compound & space group & case & functional & remark & computed VBM–CBM gap [eV] & measured \\
\hline
cobalt fluoride (CoF$_2$) & P4$_2$/mnm & - & DFT (PBE) & - & 0.57 & - \\
Ba3SrNb2O9 & P63/mmc & - & HSE06@PBE & - & 5.25 & - \\
Ga$_2$B$_3$P$_5$ & Imm2 & +2.4% uniaxial strain along [001] & HSE06@PBE & - & 0.88 & - \\
NbTi$_3$Si$_2$Ge$_2$ & Pmmm & +1% uniaxial strain along [001] & DFT-LDA & - & 0.00 & - \\
Zr2N & P42/mnm & - & optB88-vdW & - & 0.00 & - \\
Ge$_2$Si$_3$C$_3$Sn$_2$ & P3m1 & +1% biaxial strain in the (0001) plane & rev-vdW-DF2 & - & 0.00 & - \\
ScPbPBr2 & P-6m2 & - & GW (G₀W₀@PBE) & - & 1.61 & - \\
tungsten molybdenum oxide (W$_2$MoO$_9$) & P-3m1 & - & DFT-LDA & - & 0.28 & - \\
ordered Cd$_{0.8}$Hg$_{0.2}$Te & Imm2 & - & HSE06@PBE & - & 1.11 & Cd0.8Hg0.2Te (alloy, F-43m): band gap = 1.05 eV (300 K, optical transmission) \\
hafnium tungsten oxide (HfWO$_5$) & I4mm & at 4 GPa & HSE06@PBE & - & 3.37 & - \\
ordered Hf$_{0.5}$Zr$_{0.5}$SSe & - & two-dimensional (2D) nanosheet, +3% biaxial strain in its plane & WC & - & 0.98 & - \\
HgGa2S4 & Ama2 & - & DFT (PBEsol) & - & 0.64 & HgGa2S4 (phase not stated): band gap = 2.84 eV (direct) \\
tantalum vanadium oxide (Ta$_3$VO$_{10}$) & Pm & - & DFT (PBEsol) & - & 1.50 & - \\
aluminum nitride (AlN) & - & -0.5% biaxial strain in the (0001) plane & GW (G₀W₀@PBE) & - & 5.61 & unstrained AlN (2H, P63mc): band gap = 6.2 eV (300 K) \\
C15 YIr$_2$ & - & +0.5% biaxial strain in the (001) plane & DFT (PBEsol) & - & 0.00 & unstrained YIr2 (Fd-3m): band gap = 0 eV (a metal, no gap) \\
SiGe$_{11}$ & P3m1 & - & HSEsol & doubtful: the step to a band edge, which was taken from another method's bands, may not hold here & 0.15 & - \\
Sr2PdO3 & Immm & +0.75% biaxial strain in the (100) plane & HSE06@PBE & - & 1.86 & - \\
NiAs-type BaO & P63/mmc & +1% biaxial strain in the (0001) plane, other dimensions held & GW (G₀W₀@PBEsol) & - & 3.65 & unstrained BaO (rocksalt, Fm-3m): band gap = 4.0 eV \\
ordered Ta$_{0.25}$Nb$_{0.75}$Bi & C2 & - & DFT (PBEsol) & - & 0.00 & - \\
CaCrCl5 & C2/c & spins ferromagnetic & DFT (PBEsol) & - & 0.57 & - \\
cubic PbZrO$_3$ & - & - & TPSS & - & 2.38 & - \\
TiNbGa$_2$ intermetallic & Pmmm & -0.75% biaxial strain in the (001) plane & DFT (PBEsol) & - & 0.00 & - \\
palladium zinc phosphide (PdZnP$_4$) & Pc & - & PW91 & - & 0.53 & - \\
cesium telluride (Cs$_2$Te) & P6$_3$/mmc & - & DFT (PBE) & - & 1.65 & Cs2Te (Pnma): band gap = 3.3 eV \\